{"formula": "cotunnite-type zirconia", "xc": "MACE-MPA-0 (machine-learned potential)", "E_form [eV atom⁻¹]": -3.4, "experiment": "ZrO2 (P21/c): formation enthalpy -1097 kJ/mol (298 K, NIST-JANAF thermochemical tables)"}